Ba₃Fe₂NbO₉ in P3̄m1, No. 164 by HSE12s → maximum local spin moment 4.164 μ_B
MnNi2Al4 in R-3m, Ag substituting for Ni, 1 in 8 by hybrid DFT (HSE06) → maximum local spin moment 3.725 μ_B
RbH4VO2F4 in C2/c by r²SCAN-L → maximum local spin moment 1.842 μ_B
Ag₂AlMn₂S₆ in C2/m, No. 12, (110) surface, 9.7 Å film by hybrid DFT (HSE06) → maximum local spin moment 3.662 μ_B
CuGdO₂ in R3̄m, No. 166, (112̄0) surface, 5.4 Å film by HISS → maximum local spin moment 6.928 μ_B
O₃VY in Pnma, No. 62, (001) surface, 5.2 Å film by hybrid DFT (HSE06) → maximum local spin moment 1.534 μ_B
UOS in P4/nmm by TASK → maximum local spin moment 2.064 μ_B [measured: ordered moment = 1.9 μB (for U, 4.2 K, neutron diffraction at liquid-helium temperature)]
In₃Np in Pm3̄m, No. 221 by DFT (PBEsol) → maximum local spin moment 3.968 μ_B [measured: ordered moment = 1.5 μB (for Np, 4 K, Mössbauer spectroscopy)]
AlCr in Pnma, No. 62 by DFT (r2SCAN) (remark: doubtful: the cell isn't fully relaxed) → maximum local spin moment 2.478 μ_B
MgO₁₀V₄ in P1̄, No. 2 by DFT (r2SCAN) → maximum local spin moment 0.777 μ_B
GeSbV in P4/nmm, No. 129, (100) surface, 3.6 Å film by hybrid DFT (HSE06) → maximum local spin moment 2.133 μ_B
O₄SiZn₂ phase II, W substituting for Si, 1 in 4 by DFT (r2SCAN) (remark: doubtful) → maximum local spin moment 0.846 μ_B
GeS2 in I-42d, In substituting for Ge, 1 in 16 by MS-PBEl → maximum local spin moment 0.079 μ_B
Y2CuS2Te2O14 in P-1, Se substituting for S, 1 in 6 by DFT (r2SCAN) → maximum local spin moment 0.698 μ_B
Cl₆HgK₂Mn in P1̄, No. 2, (110) surface, 3.6 Å film by DFT (PBEsol) (remark: not the ground state) → maximum local spin moment 4.288 μ_B
KOsOCl4 in C2/m by DFT (r2SCAN) (remark: doubtful) → maximum local spin moment 0.445 μ_B
CaO₅V₂ in P2₁/m, No. 11 by DFT (LDA) → maximum local spin moment 0.994 μ_B
CsScMnBr6 in P312, (11-20) surface, 6.8 Å film by HISS → maximum local spin moment 4.564 μ_B
CoAg2Cu in P3m1, Cd substituting for Cu (next to 3 Ag, 3 Co and 6 Cu), 8.33% Cd by SOGGA → maximum local spin moment 1.811 μ_B
MnNa₂O₇P₂ in P1̄, No. 2, Cd substituting for Na (5-fold site), 1 in 8 by DFT (r2SCAN) → maximum local spin moment 4.424 μ_B
Se₁₀Sn₂Ti₂Zr, neutral vacancy on the Ti sublattice in a sheet, 30-atom cell by DFT (r2SCAN) → maximum local spin moment 0.287 μ_B
CsKNaUCl6 in F-43m by PBEsol+SOC → maximum local spin moment 2.470 μ_B, maximum absolute site-resolved orbital moment m_orb 4.368 μ_B
F₆IrK, thin (112̄0)-oriented layer, about 8 Å thick (on the ordered crystal's own axes), with Cl for the outermost F by DFT (PBEsol) (remark: doubtful) → maximum local spin moment 0.875 μ_B
Gd2Si2O7 in C2/m by TASK → maximum local spin moment 6.747 μ_B